Simulation summary

Mg1 O2 Zn1 [P3m1], neutral Mg-on-Zn antisite defect (Mg(Zn)), 36 atoms/cell
functional: PBE0@PBE
theoretical widest band gap in the vicinity of the Fermi level: 4.535 eV
theoretical energy separation between the highest filled and lowest empty states: 4.535 eV
measured: Mg0.5Zn0.5O (alloy): band gap = 4.5 eV (film)

SiO2 [P6322]
functional: HSE06@PBE
theoretical widest band gap in the vicinity of the Fermi level: 7.238 eV
theoretical energy separation between the highest filled and lowest empty states: 7.238 eV
measured: SiO2 (quartz, P3121): band gap = 9.0 eV (approximate)

Au6 Cs4 S5 [P31m], neutral Au-site vacancy (V(Au)), 30 atoms/cell
functional: HSEsol
theoretical widest band gap in the vicinity of the Fermi level: 2.433 eV
theoretical energy separation between the highest filled and lowest empty states: 0.213 eV
net magnetic moment of the simulation cell (spin only): 1 μ_B
highest spin moment of any atom: 0.270 μ_B

MgZn2O3 [Cm], neutral O vacancy (site 4 of 6), 36-atom cell
functional: HSE06
theoretical widest band gap in the vicinity of the Fermi level: 2.923 eV
theoretical energy separation between the highest filled and lowest empty states: 2.923 eV
measured: MgZn2O3 (alloy, P63mc): band gap = 3.99 eV (film, optical transmission)